When Si₃C (space group P6₃mc, hexagonal) is calculated with rev-vdW-DF2, the cell volume per atom is 14.9 A^3/atom.
We ran DFT-PBEsol on Rh₃V₂Nb (space group P4/mmm, tetragonal) and found that its cell volume per atom is 13.9 A^3/atom.
We ran DFT-PBEsol on TlAgSe (space group Pnma, orthorhombic) and found that its cell volume per atom is 23.4 A^3/atom. In experiments on it, the volume is 25.11 Å³/atom (diffraction).
When Mn2CoGa (space group F-43m) is calculated with DFT (LDA) (remark: doubtful), the cell volume per atom is 10.9 A^3/atom.
We ran r2SCAN-L on PdK₂S₂ (space group Cmc2₁, orthorhombic) and found that its cell volume per atom is 24.9 A^3/atom.
When SnZrSe₄ (space group P2/m, monoclinic) is calculated with rev-vdW-DF2, the cell volume per atom is 26.6 A^3/atom.
When BaZrAs2 (space group P63/mmc) is calculated with DFT-r2SCAN, the cell volume per atom is 26.8 A^3/atom.
We ran rVV10 on C2F4 (space group P21/c) (at 3 GPa) and found that its cell volume per atom is 10.6 A^3/atom.